Simulation summary

We ran SCAN on Li2Pb in Fm-3m (remark: doubtful) and found that its density of electronic states g(E) within roughly 0.2 eV on either side of the Fermi level is 0.598 states/eV per atom.
When Pt6GeSi2 in P-6 (+3% biaxial strain in the (0001) plane) is calculated with DFT (r2SCAN), the density of electronic states g(E) within roughly 0.2 eV on either side of the Fermi level is 0.185 states/eV per atom, the energy relative to the unstrained structure is 15.63 meV atom⁻¹ and the average in-plane stress (tensile positive) is 5.290 GPa.
We ran DFT (PBEsol) on a sheet of ReSSe and found that its density of electronic states g(E) within roughly 0.2 eV on either side of the Fermi level is 0.538 states/eV per atom and its average in-plane Young's modulus of the sheet is 128.4 N/m.
When W3Zr2N5 in R-3m (at the lattice parameters of Nb3Zr2N5) is calculated with DFT (PBE), the density of electronic states g(E) within roughly 0.2 eV on either side of the Fermi level is 0.480 states/eV per atom.
When Mg2Sb in Fm-3m is calculated with WC, the density of electronic states g(E) within roughly 0.2 eV on either side of the Fermi level is 0.667 states/eV per atom and the mean carrier speed at the Fermi energy is 7.687 10⁵ m/s.
When ZrMoN2 in P4/mmm is calculated with DFT (PBE), the density of electronic states g(E) within roughly 0.2 eV on either side of the Fermi level is 0.664 states/eV per atom and the mean carrier speed at the Fermi energy is 4.809 10⁵ m/s.
When manganese monotelluride (MnTe) in P6_3/mmc is calculated with DFT-LDA (remark: doubtful), the density of electronic states g(E) within roughly 0.2 eV on either side of the Fermi level is 0.254 states/eV per atom.
When cubic Laves phase CaNi2 (+2.4% (001) biaxial strain) is calculated with DFT (PBE), the density of electronic states g(E) within roughly 0.2 eV on either side of the Fermi level is 0.948 states/eV per atom, the energy relative to the unstrained structure is 7.026 meV atom⁻¹ and the average in-plane stress (tensile positive) is 3.084 GPa.
We ran DFT (r2SCAN) on ZrPt2NiSi4 in Pm (+1.2% uniaxial deformation along [001]) and found that its density of electronic states g(E) within roughly 0.2 eV on either side of the Fermi level is 0.496 states/eV per atom.
We ran SCAN on SnPbZrNbO6 in Imm2 and found that its density of electronic states g(E) within roughly 0.2 eV on either side of the Fermi level is 0.253 states/eV per atom.
We ran PBE+D3(BJ) on Rb2AuSbI6 in P4/mmm (remark: doubtful) and found that its density of electronic states g(E) within roughly 0.2 eV on either side of the Fermi level is 0.201 states/eV per atom.
We ran vdW-DF-cx on SnGeSe4 in P2/m (-3% (100) biaxial strain) (remark: doubtful) and found that its density of electronic states g(E) within roughly 0.2 eV on either side of the Fermi level is 0.189 states/eV per atom.
When NbWSSe3 in P3m1 (+1% (0001) biaxial strain) is calculated with GFN1-xTB (tight binding) (remark: doubtful: it relaxed to a cell whose proportions differ from the given one's by over 8%), the density of electronic states g(E) within roughly 0.2 eV on either side of the Fermi level is 0.810 states/eV per atom, the energy relative to the unstrained structure is 1.965 meV atom⁻¹ and the average in-plane stress (tensile positive) is 1.596 GPa.
We ran vdW-DF on ScNbSe4 in P-6m2 and found that its density of electronic states g(E) within roughly 0.2 eV on either side of the Fermi level is 1.227 states/eV per atom.
We ran rSCAN on a two-dimensional crystal of MnFePBr and found that its density of electronic states g(E) within roughly 0.2 eV on either side of the Fermi level is 0.657 states/eV per atom, its electron spin polarization in an energy window around E_F is 27.16 % and its maximum local spin moment is 2.782 μ_B.
When Ti2IrPdSi4 in Pm is calculated with DFT (r2SCAN), the density of electronic states g(E) within roughly 0.2 eV on either side of the Fermi level is 0.487 states/eV per atom.
When CdAgCu in Imma (+1% biaxial strain in the (010) plane) is calculated with DFT (PBEsol), the density of electronic states g(E) within roughly 0.2 eV on either side of the Fermi level is 0.350 states/eV per atom, the energy relative to the unstrained structure is 1.071 meV atom⁻¹ and the average in-plane stress (tensile positive) is 1.038 GPa.
When CdI2-type rhodium ditelluride is calculated with RPBE, the density of electronic states g(E) within roughly 0.2 eV on either side of the Fermi level is 0.598 states/eV per atom and the mean carrier speed at the Fermi energy is 5.349 10⁵ m/s.
When HfNbO4 in P-4m2 is calculated with BLYP, the density of electronic states g(E) within roughly 0.2 eV on either side of the Fermi level is 0.660 states/eV per atom.
We ran revTPSS on BaCaNb2O6 in P4/mmm (at the lattice parameters of SrCaNb2O6) (remark: doubtful) and found that its density of electronic states g(E) within roughly 0.2 eV on either side of the Fermi level is 0.238 states/eV per atom.
When Fe2Pd in I4/mmm (at the lattice parameters of Fe2Ni) is calculated with DFT (PBEsol), the density of electronic states g(E) within roughly 0.2 eV on either side of the Fermi level is 1.278 states/eV per atom, the mean carrier speed at the Fermi energy is 3.228 10⁵ m/s, the electron spin polarization in an energy window around E_F is -0.20 % and the maximum local spin moment is 0.191 μ_B.
When body-centered cubic nickel (at 5 GPa) is calculated with DFT (PBEsol), the density of electronic states g(E) within roughly 0.2 eV on either side of the Fermi level is 1.786 states/eV per atom and the mean carrier speed at the Fermi energy is 2.973 10⁵ m/s.
When Cs2Sn2PtS4 in Fmmm is calculated with DFT (PBE), the density of electronic states g(E) within roughly 0.2 eV on either side of the Fermi level is 0.643 states/eV per atom.
When monostrontium ruthenate (SrRuO3) in I4/mcm (-1.2% uniaxial deformation along [100]) is calculated with DFT (r2SCAN), the density of electronic states g(E) within roughly 0.2 eV on either side of the Fermi level is 0.249 states/eV per atom, the electron spin polarization in an energy window around E_F is -85.74 %, the maximum local spin moment is 1.431 μ_B, the energy relative to the unstrained structure is 1.162 meV atom⁻¹ and the uniaxial stress (tension positive) is -2.518 GPa. Experimentally, unstrained SrRuO3 (Pnma) has an ordered moment of 1.4 μB (for Ru, neutron powder diffraction).
We ran DFT-LDA on MnFe2Pd3 in P2/m (at the lattice parameters of MnFe2Ni3) and found that its density of electronic states g(E) within roughly 0.2 eV on either side of the Fermi level is 1.067 states/eV per atom, its electron spin polarization in an energy window around E_F is 18.74 % and its maximum local spin moment is 2.521 μ_B.
When Nb3Co2NiSi3 in P3m1 (at the lattice parameters of V3Co2NiSi3) is calculated with DFT-LDA, the density of electronic states g(E) within roughly 0.2 eV on either side of the Fermi level is 0.508 states/eV per atom.
We ran optB88-vdW on AuTlAsCl in P3m1 and found that its density of electronic states g(E) within roughly 0.2 eV on either side of the Fermi level is 0.556 states/eV per atom.
We ran DFT (PBE) on NaCl-type scandium monoantimonide and found that its density of electronic states g(E) within roughly 0.2 eV on either side of the Fermi level is 0.181 states/eV per atom and its mean carrier speed at the Fermi energy is 7.012 10⁵ m/s.
We ran DFT (PBE) on tantalum(IV) carbide (TaC) in P6_3/mmc and found that its density of electronic states g(E) within roughly 0.2 eV on either side of the Fermi level is 0.430 states/eV per atom and its mean carrier speed at the Fermi energy is 6.234 10⁵ m/s.
We ran DFT (PBEsol) on CrVSb2 in P-3m1 and found that its density of electronic states g(E) within roughly 0.2 eV on either side of the Fermi level is 0.885 states/eV per atom, its mean carrier speed at the Fermi energy is 2.470 10⁵ m/s, its electron spin polarization in an energy window around E_F is 41.12 % and its maximum local spin moment is 2.526 μ_B.
When AlB2-type tungsten diboride in P6/mmm is calculated with BLYP, the density of electronic states g(E) within roughly 0.2 eV on either side of the Fermi level is 0.539 states/eV per atom and the mean carrier speed at the Fermi energy is 6.421 10⁵ m/s.
When BaPd2Ge2 in I4/mmm (at 8 GPa) is calculated with DFT (PBEsol), the density of electronic states g(E) within roughly 0.2 eV on either side of the Fermi level is 0.738 states/eV per atom.